AuGeLa (P-6m2) by LDA (VWN) -> density of states within about 0.2 eV of the Fermi level 0.702 states/eV per atom, mean Fermi velocity 3.101 10⁵ m/s
Al6O12W (R-3) by AM05 -> mean electronic relative permittivity 4.298, long-wavelength refractive index (mean over directions) 2.073, birefringence (extraordinary less ordinary index) -0.040
Sn2Zn (C2/m) by MS-PBEl -> density of states within about 0.2 eV of the Fermi level 0.470 states/eV per atom, mean Fermi velocity 11.58 10⁵ m/s
tetragonal zircon bismuth vanadate by GGA-PBEsol -> mean lattice thermal conductivity at 300 K 2.504 W/(m K), lattice thermal conductivity across the c axis at 300 K 2.151 W/(m K), lattice thermal conductivity along the c axis at 300 K 3.209 W/(m K), mean lattice thermal conductivity at 300 K with a single isotope of each element 2.505 W/(m K); vs measured: BiVO4 (C2/c): thermal conductivity = 1.74 W/(m K) (polycrystal, 96% dense, 295 K, laser flash diffusivity with DSC heat capacity)
CuPtTe4 (P2/m) by r²SCAN -> density of states within about 0.4 eV of the Fermi level 0.466 states/eV per atom
Hg5SSeTe3 (R3m), uniaxial strain ∥ [0001]: +2% by HSE -> calculated band gap 0.00 eV
Ag2SSnTe3Zn (Cm) by TASK -> calculated smallest direct gap 0.359 eV
zinc-blende Si0.5Ge0.5, uniaxial strain ∥ [110]: +2.25% by LDA -> calculated smallest direct gap 1.181 eV
Cu4MgNb (F-43m) by vdW-DF-C09 (remark: doubtful: it includes the strain energy of another functional's geometry) -> formation energy 0.08 eV per atom
LiRuBr4 (I-4) by r2SCAN+rVV10 -> formation energy -0.72 eV per atom
AlAuCaIn (Cmc2_1) by r²SCAN -> phonon-limited resistivity at 300 K 16.0 μΩ cm
Cu6MoTi2 (P6/mmm) by GGA-PBEsol -> density of states within about 0.2 eV of the Fermi level 0.409 states/eV per atom, shear modulus (Hill average) 82.94 GPa, Young's modulus (Hill average) 214.9 GPa, elastic constant C11 323.1 GPa, elastic constant C12 117.9 GPa, elastic constant C13 90.75 GPa
Ru5Ta (Amm2) by HSE12s -> density of states within about 0.4 eV of the Fermi level 0.783 states/eV per atom
BaGeSr (F-43m) by LDA -> calculated band gap 0.00 eV
Ag2InScTi2 (I4mm) by HSE -> volume 19.1 Å³ per atom
Heusler Co2ScSn by HSE -> magnetic moment 0.75 μB per atom; vs measured: saturation moment per atom = 0.255 μB (at 4.2 or 5 K)
BiCaMgPSr (Cmc2_1) by r²SCAN -> electron effective mass 0.34 electron masses
Hf4InNb4Zn (Cmmm) by HSE -> density of states within about 0.4 eV of the Fermi level 0.762 states/eV per atom, shear modulus (Hill average) 55.30 GPa, Young's modulus (Hill average) 145.0 GPa, highest zone-centre vibration of the computed cell 232.1 cm⁻¹, energy of mixing from Hf2Nb2In and Hf2Nb2Zn in the I4/mmm structure 4.701 meV/atom, Poisson's ratio (Hill average) 0.311
HfNa2Rb2S4 (C222) by PET-OMat-S (machine-learned potential) -> volume 33.8 Å³ per atom
Hf2InN2 (P2/m) by r2SCAN+D3(BJ) -> formation energy -1.23 eV per atom
ScIn3O4Cl2Br2 (Fmm2) by r2SCAN+D3(BJ) -> electron effective mass 0.37 electron masses
Al3AsPSb (Cm) by HSE -> calculated smallest direct gap 1.486 eV
BrSbZn2 (I-42d) by RS-DDH -> calculated smallest direct gap 1.867 eV
AuCuRb2Se2 (C2/m), uniaxial strain ∥ [001]: +1% by LDA -> energy relative to the unstrained cell 0.530 meV/atom, uniaxial stress, positive in tension 0.523 GPa
aluminum niobate (Cmmm) by SevenNet-l3i5+D3(BJ) (machine-learned potential) -> lowest optical phonon at the zone centre (negative if imaginary) -68.54 cm⁻¹
Cl5FSrZn2 (Cm) by r²SCAN -> electron effective mass 0.56 electron masses
germanium disulfide (Fdd2), +1.6% strain along [010], no Poisson relaxation by HSE12s -> calculated smallest direct gap 3.749 eV, energy relative to the unstrained cell 1.293 meV/atom, uniaxial stress, positive in tension 0.904 GPa
Ag2ScZn (Fm-3m) by HSE -> formation energy -0.23 eV per atom
KLaO6Sn2 (C2/m) by r2SCAN+D3(BJ) -> electron effective mass 0.47 electron masses
CaO6PtW (P312) by LDA -> static dielectric constant 15.1
Al2AsIn2PSb2 (Cm), -1.5% strain along [100], no Poisson relaxation by GGA-PBEsol -> lowest optical phonon at the zone centre (negative if imaginary) 31.91 cm⁻¹
HfTiRuPtSb2 (Cc), +2.4% uniaxial strain along [010] by DSH+SOC -> calculated smallest direct gap 1.392 eV